DFT results

## cubic Gd$_3$InO$_6$ (space group Ia-3, no. 206)
r²SCAN+rVV10 results
maximum local moment m$_{max}$: 6.85 μB
net magnetization: 0.00 T
energetic preference for ferromagnetism over the lowest-lying alternative ordering: -5 meV per magnetic atom

## hexagonal Cs$_6$HfS$_4$ (space group P6$_3$mc, no. 186)
r²SCAN+rVV10 results
maximum local moment m$_{max}$: 0.05 μB
net magnetization: 0.00 T
Fermi-level spin polarization magnitude: 0.00 %

## rhombohedral Cs$_2$Rh$_2$Sn (space group R-3m, no. 166)
r²SCAN+rVV10 results
remark: the magnetic order is undecided
maximum local moment m$_{max}$: 0.04 μB
net magnetization: 0.02 T
Fermi-level spin polarization magnitude: 6 %

## monoclinic CuO$_{11}$V$_4$ (space group Cm, no. 8)
r²SCAN+U results
remark: the magnetic order is undecided
maximum local moment m$_{max}$: 0.72 μB
net magnetization: 0.06 T
energetic preference for ferromagnetism over the lowest-lying alternative ordering: 0.0 meV per magnetic atom

## tetragonal B$_2$CCePt$_2$ (space group I4/mmm, no. 139)
r²SCAN+rVV10 results
maximum local moment m$_{max}$: 0.80 μB
net magnetization: 0.00 T
Fermi-level spin polarization magnitude: 0.00 %
energetic preference for ferromagnetism over the lowest-lying alternative ordering: -6 meV per magnetic atom

## Nd2Mn3Sb4S12 (space group P-1)
r2SCAN results
remark: 4f moments left out
maximum local moment m$_{max}$: 4.25 μB
net magnetization: 0.00 T
energetic preference for ferromagnetism over the lowest-lying alternative ordering: -38 meV per magnetic atom

## cubic Pd$_7$Zn (space group Fm-3m, no. 225)
r2SCAN results
remark: the magnetic order is undecided
maximum local moment m$_{max}$: 0.17 μB
net magnetization: 0.11 T
Fermi-level spin polarization magnitude: 31 %
energetic preference for ferromagnetism over the lowest-lying alternative ordering: 1 meV per magnetic atom

## orthorhombic GaGd$_3$S$_6$ (space group Cmc2$_1$, no. 36)
r2SCAN results
remark: the magnetic order is undecided
maximum local moment m$_{max}$: 6.97 μB
net magnetization: 0.00 T
energetic preference for ferromagnetism over the lowest-lying alternative ordering: -1 meV per magnetic atom

## tetragonal IrLi$_4$O$_4$ (space group I4/m, no. 87)
r2SCAN results
maximum local moment m$_{max}$: 1.26 μB
net magnetization: 0.00 T
energetic preference for ferromagnetism over the lowest-lying alternative ordering: -9 meV per magnetic atom

## rhombohedral C$_3$Fe$_{17}$Tm$_2$ (space group R-3m, no. 166)
r2SCAN results
remark: 4f moments left out
maximum local moment m$_{max}$: 3.00 μB
net magnetization: 1.80 T
Fermi-level spin polarization magnitude: 39 %
energetic preference for ferromagnetism over the lowest-lying alternative ordering: 141 meV per magnetic atom

## tetragonal Ba$_2$InLi$_2$ (space group P4/mbm, no. 127)
r2SCAN results
remark: the magnetic order is undecided
maximum local moment m$_{max}$: 0.04 μB
net magnetization: 0.02 T
Fermi-level spin polarization magnitude: 6 %

## cubic Cl$_6$MnRb$_2$ (space group Fm-3m, no. 225)
r2SCAN results
maximum local moment m$_{max}$: 2.92 μB
net magnetization: 0.00 T
energetic preference for ferromagnetism over the lowest-lying alternative ordering: -3 meV per magnetic atom

## hexagonal Ge$_2$V (space group P6$_2$22, no. 180)
r2SCAN results
maximum local moment m$_{max}$: 0.43 μB
net magnetization: 0.11 T
Fermi-level spin polarization magnitude: 34 %
energetic preference for ferromagnetism over the lowest-lying alternative ordering: 7 meV per magnetic atom

## trigonal Ge$_2$MnS$_{14}$Tm$_6$ (space group P3, no. 143)
r2SCAN results
remark: 4f moments left out; the magnetic order is undecided
maximum local moment m$_{max}$: 4.21 μB
net magnetization: 0.12 T
energetic preference for ferromagnetism over the lowest-lying alternative ordering: -3 meV per magnetic atom

## Sr3Fe3TaSi2O14 (space group P321)
HSE06 results
remark: the magnetic order is undecided
maximum local moment m$_{max}$: 3.85 μB
net magnetization: 0.19 T
energetic preference for ferromagnetism over the lowest-lying alternative ordering: -18 meV per magnetic atom

## tetragonal AlFeO$_6$Sr$_2$ (space group P4/mmm, no. 123)
r2SCAN results
maximum local moment m$_{max}$: 2.69 μB
net magnetization: 0.40 T
Fermi-level spin polarization magnitude: 50 %
energetic preference for ferromagnetism over the lowest-lying alternative ordering: 9 meV per magnetic atom

## Ta4Co2C (space group Fd-3m)
r2SCAN results
maximum local moment m$_{max}$: 1.39 μB
net magnetization: 0.39 T
Fermi-level spin polarization magnitude: 17 %
energetic preference for ferromagnetism over the lowest-lying alternative ordering: 25 meV per magnetic atom

## triclinic BaIrO$_4$ (space group P-1, no. 2)
r2SCAN results
remark: the magnetic order is undecided
maximum local moment m$_{max}$: 0.32 μB
net magnetization: 0.00 T
energetic preference for ferromagnetism over the lowest-lying alternative ordering: -1 meV per magnetic atom

## Sr2NiMoO6 (space group I4/m)
r2SCAN results
maximum local moment m$_{max}$: 1.64 μB
net magnetization: 0.00 T
energetic preference for ferromagnetism over the lowest-lying alternative ordering: -33 meV per magnetic atom
measured: ordered moment = 1.92 μB (for Ni, 2 K, neutron powder diffraction)

## monoclinic Fe$_2$La$_7$Li$_3$O$_{16}$ (space group Cm, no. 8)
r2SCAN results
maximum local moment m$_{max}$: 2.94 μB
net magnetization: 0.00 T
energetic preference for ferromagnetism over the lowest-lying alternative ordering: -9 meV per magnetic atom

## ZrMnSi2 (space group Immm)
r2SCAN results
maximum local moment m$_{max}$: 2.45 μB
net magnetization: 0.00 T
Fermi-level spin polarization magnitude: 0.00 %
energetic preference for ferromagnetism over the lowest-lying alternative ordering: -40 meV per magnetic atom

## 1T-LiSe$_2$Ti
r²SCAN+rVV10 results
remark: the magnetic order is undecided
maximum local moment m$_{max}$: 0.82 μB
net magnetization: 0.16 T
Fermi-level spin polarization magnitude: 82 %
energetic preference for ferromagnetism over the lowest-lying alternative ordering: 2 meV per magnetic atom

## ZrMn4Ga4Al4 (space group I4/mmm)
r2SCAN results
maximum local moment m$_{max}$: 2.79 μB
net magnetization: 0.62 T
Fermi-level spin polarization magnitude: 21 %
energetic preference for ferromagnetism over the lowest-lying alternative ordering: 44 meV per magnetic atom

## Y3GaO (space group Pnma)
r2SCAN results
maximum local moment m$_{max}$: 0.20 μB
net magnetization: 0.22 T
Fermi-level spin polarization magnitude: 66 %

## CsV2I6 (space group P-31m)
r2SCAN results
remark: the magnetic order is undecided
maximum local moment m$_{max}$: 2.36 μB
net magnetization: 0.14 T
Fermi-level spin polarization magnitude: 100 %
energetic preference for ferromagnetism over the lowest-lying alternative ordering: 0.0 meV per magnetic atom

## VFe6Ge (space group R3m)
r2SCAN results
maximum local moment m$_{max}$: 2.85 μB
net magnetization: 1.65 T
Fermi-level spin polarization magnitude: 38 %

## B27 BFe
r2SCAN results
maximum local moment m$_{max}$: 2.19 μB
net magnetization: 0.00 T
Fermi-level spin polarization magnitude: 0.00 %
energetic preference for ferromagnetism over the lowest-lying alternative ordering: -11 meV per magnetic atom
measured: ordered moment = 1.1 μB (for Fe, 4 K, magnetisation), saturation moment per atom = 0.56 μB (extrapolated to 0 K)

## triclinic B$_6$Ca$_6$MnO$_{18}$Y (space group P-1, no. 2)
r²SCAN+U results
remark: the magnetic order is undecided
maximum local moment m$_{max}$: 3.35 μB
net magnetization: 0.13 T
energetic preference for ferromagnetism over the lowest-lying alternative ordering: -1 meV per magnetic atom

## rhombohedral Ba$_8$HgN$_4$ (space group R-3m, no. 166)
r²SCAN+rVV10 results
remark: the magnetic order is undecided
maximum local moment m$_{max}$: 0.16 μB
net magnetization: 0.00 T
Fermi-level spin polarization magnitude: 0.00 %
energetic preference for ferromagnetism over the lowest-lying alternative ordering: -2 meV per magnetic atom

## tetragonal Ga$_5$Mn$_4$Ru (space group P4/m, no. 83)
r2SCAN results
maximum local moment m$_{max}$: 3.63 μB
net magnetization: 0.00 T
Fermi-level spin polarization magnitude: 0.00 %
energetic preference for ferromagnetism over the lowest-lying alternative ordering: -47 meV per magnetic atom

## monoclinic Ni$_3$Si$_2$Y (space group C2/m, no. 12)
r2SCAN results
remark: the magnetic order is undecided
maximum local moment m$_{max}$: 0.26 μB
net magnetization: 0.04 T
Fermi-level spin polarization magnitude: 0.00 %
energetic preference for ferromagnetism over the lowest-lying alternative ordering: 2 meV per magnetic atom

## U2PtC2 (space group I4/mmm)
r2SCAN results
maximum local moment m$_{max}$: 1.32 μB
net magnetization: 0.48 T
Fermi-level spin polarization magnitude: 35 %
energetic preference for ferromagnetism over the lowest-lying alternative ordering: 33 meV per magnetic atom